With HSE06@PBE, we obtain for a sheet of MoSeTe [Cm] (2 layers) (remark: doubtful) a valence band maximum below the vacuum level of 5.04 eV.
Calculations on the (100) surface of orthorhombic ordered Mg0.4Zn0.6Te [Imm2] (4.4 Å thick film) with DFT (PBEsol) yield a valence band maximum below the vacuum level of 5.58 eV.
With DFT (PBEsol), we obtain for the (11-20) surface of rhombohedral ordered Hg0.5Zn0.5Te [R3m] (8.9 Å thick film) a valence band maximum below the vacuum level of 5.10 eV.
With DFT (PBE), we obtain for a nanosheet of ordered W0.5Mo0.5Te1.25Se0.75 (remark: doubtful) a valence band maximum below the vacuum level of 4.89 eV.
Calculations on a nanosheet of monoclinic ordered W0.5Mo0.5SSe [Cm] (3 monolayers) with HSE06@PBE (remark: doubtful) yield a valence band maximum below the vacuum level of 4.03 eV.
With DFT (PBE), we obtain for the (001) surface of monoclinic TiNbO4 [P2_1/c] (5.1 Å thick film) a valence band maximum below the vacuum level of 4.39 eV.
Calculations on a nanosheet of monoclinic In3Ga3S2Se4 [Cm] (1 ML) with r²SCAN+D3(BJ) yield a valence band maximum below the vacuum level of 6.18 eV.
With DFT (PBEsol), we obtain for the (0001) surface of ilmenite MgTiO3 (13.9 Å thick film) a valence band maximum below the vacuum level of 5.93 eV.
With optB88-vdW, we obtain for a nanosheet of 3R-WS2 [R3m] (4 monolayers) (remark: doubtful) a valence band maximum below the vacuum level of 5.15 eV. Measurements on WS2 (R3m) find an ionisation energy of 5.74 eV (film, 1 layer).
Calculations on a sheet of SnGeSe2 [Pmc21] (3 layers) with HSE06@PBE (remark: doubtful) yield a valence band maximum below the vacuum level of 4.09 eV.
With PBE+D3(BJ), we obtain for the (100) surface of orthorhombic ordered In0.5Ga0.5N [Pmn2_1] (8.5 Å thick film) a valence band maximum below the vacuum level of 5.48 eV.
Calculations on a sheet of Bi2TeSSe with r²SCAN+D3(BJ) (remark: doubtful) yield a valence band maximum below the vacuum level of 6.24 eV.
Calculations on the (11-20) surface of rhombohedral BiAlO3 [R3c] (10.8 Å thick film) with DFT (PBEsol) yield a valence band maximum below the vacuum level of 5.71 eV.
With DFT (r2SCAN), we obtain for the (11-20) surface of rhombohedral ordered CdS0.5Se0.5 [R-3m] (3.9 Å thick film) a valence band maximum below the vacuum level of 5.52 eV.
Calculations on a slab cut parallel to the (100) plane of Cu3In2AlO6 (roughly 14 angstroms thick, using the ordered phase's crystallographic axes) with DFT (PBE) yield a valence band maximum below the vacuum level of 5.88 eV.
With RPBE, we obtain for the (010) surface of orthorhombic InGaAlAs3 [Imm2] (10.4 Å thick film) a valence band maximum below the vacuum level of 4.89 eV.
Calculations on the (001) surface of HfGeO4 [I41/a] (10.6 Å film) with HSE06@PBE yield a valence band maximum below the vacuum level of 8.85 eV.
Calculations on a nanosheet of rhombohedral GeSb2Se2Te2 [R3m] (1 ML) with rev-vdW-DF2 (remark: doubtful) yield a valence band maximum below the vacuum level of 5.90 eV.
With DFT (PBE), we obtain for a slab cut parallel to the (11-20) plane of ordered Cd0.5Zn0.5O (thickness ≈ 8 Å, indices referred to the ordered cell, Mg substituted for the outermost Cd) a valence band maximum below the vacuum level of 5.59 eV.
Calculations on the (11-20) surface of trigonal ordered In0.5Ga0.25Al0.25P [P3m1] (10.1 Å thick film) with DFT (LDA) yield a valence band maximum below the vacuum level of 5.53 eV.
Calculations on the (001) surface of Sc2InN3 [Immm] (19.2 Å film) with DFT (PBEsol) yield a valence band maximum below the vacuum level of 3.74 eV.
With DFT (LDA), we obtain for a nanosheet of orthorhombic GeS [Pnma] (3 monolayers) a valence band maximum below the vacuum level of 5.08 eV. Experiment gives GeS (orthorhombic layered, Pnma) an ionisation energy of 5.74 eV (XPS).
Calculations on the (10-10) surface of trigonal In3AlGa2N6 [P31m] (15.2 Å thick film) with DFT (r2SCAN) yield a valence band maximum below the vacuum level of 5.44 eV.
With DFT (PBE), we obtain for a sheet of V2MoO8 (remark: doubtful) a valence band maximum below the vacuum level of 8.41 eV.
Calculations on the (110) surface of tetragonal ZrSiO4 [I4_1/amd] (4.6 Å thick film) with DFT (LDA) yield a valence band maximum below the vacuum level of 8.06 eV.
Calculations on a sheet of Ga2TeS with WC yield a valence band maximum below the vacuum level of 5.50 eV.
Calculations on the (11-20) surface of trigonal Sr2CaF6 [P-3m1] (3.9 Å thick film) with DFT (LDA) yield a valence band maximum below the vacuum level of 7.42 eV.
Calculations on the (110) surface of B1 LiH (7.0 Å thick film) with DFT (PBE) yield a valence band maximum below the vacuum level of 4.18 eV.
Calculations on the (11-20) surface of trigonal SnSi2Ge3 [P3m1] (8.2-Å-thick slab passivated with hydrogen) with DFT (r2SCAN) yield a valence band maximum below the vacuum level of 4.73 eV.
With HSE03, we obtain for the (110) surface of tetragonal Si2CGe [I-42d] (3.5 Å thick film) a valence band maximum below the vacuum level of 5.21 eV.
Calculations on the (100) surface of tetragonal In3P2As [I-4m2] (8.5 Å thick film) with LAK yield a valence band maximum below the vacuum level of 5.43 eV.
Calculations on the (0001) surface of hexagonal Li3Bi [P6_3/mmc] (8.5 Å thick film) with PBE+D3(BJ) yield a valence band maximum below the vacuum level of 2.78 eV. When Li3Bi (Fm-3m) is measured, the ionisation energy is 3.6 eV (photoemissive threshold).